[PBE] Si2Sn2Sr (#164), +2.25% uniaxial strain along [0001]: mean atomic volume = 27.7 Å³/atom
[PBE] Na2OsO4 (P-62m), -2.4% biaxial strain in the (0001) plane (remark: doubtful: the gap is so narrow that the bands may be inverted): orientationally averaged effective hole mass (harmonic average) = 1.420 m₀
[GFN1-xTB (tight binding)] Pb4SeSnTe4 (#44), +2.4% uniaxial strain along [001], other dimensions held: strain energy = 7.801 meV/atom, applied uniaxial stress (σ > 0 for tension) = 3.484 GPa
[PBE] CoPdSi2 (#99): ⟨v_F⟩ = 3.691 10⁵ m/s
[LAK] SrFeCO2 (P4/mmm): electronic density of states near the Fermi level (within about 0.2 eV) = 0.177 states/eV per atom, spin polarization around the Fermi energy = 23.66 %, maximum site-projected spin moment = 3.124 μB
[PBEsol] BrCdFeP, isolated sheet (remark: not the ground state): electron work function = 5.37 eV
[r2SCAN] L10 TiGa (P4/mmm), +2.4% uniaxial strain along [001]: mean atomic volume = 15.6 Å³/atom
[PBEsol] theta-Al2O3 (C2/m), -2% uniaxial strain along [001]: mean atomic volume = 9.4 Å³/atom [experiment: unstrained Al2O3 (C2/m): volume = 9.37 Å³/atom (diffraction)]
[PBE] Ag2InMg (#225): electronic density of states near the Fermi level (within about 0.2 eV) = 0.213 states/eV per atom, ⟨v_F⟩ = 14.08 10⁵ m/s
[r2SCAN] Ge3Si8C (Cm): lattice parameter a = 8.886 Å, b-axis length = 3.763 Å, lattice constant c = 14.92 Å, mass density = 3.168 g cm⁻³, ⟨d_NN⟩ = 2.222 Å, conventional unit-cell parameter β = 107.2 degrees
[rSCAN] zincblende aluminum antimonide: mean atomic volume = 29.4 Å³/atom [experiment: volume = 28.86 Å³/atom (diffraction)]
[PBEsol] AgCu2Ni (#164): product of resistivity and electron mean free path along the c direction = 10.66 10⁻¹⁶ Ω m², Poisson's ratio ν_H in the Hill approximation = 0.344, polycrystalline longitudinal sound velocity = 4.914 km/s, transverse elastic wave velocity in the polycrystal = 2.394 km/s, Debye temperature from elastic wave velocities = 344.5 K